How well do first-principles methods describe MgTi2O4 (Fd-3m)?

Density
- calculated, DFT-PBEsol: 4.084 g/cm³
- calculated, DFT-r2SCAN: 4.01 g/cm³
- lab: 4.05 g/cm³ (spinel, pycnometry)

Lattice constant a
- calculated, DFT-r2SCAN: 8.462 Å
- calculated, DFT-PBEsol: 8.428 Å
- lab: 8.474 Å (spinel, powder)
- lab: 8.496 Å (cubic spinel, 275 K, neutron powder diffraction)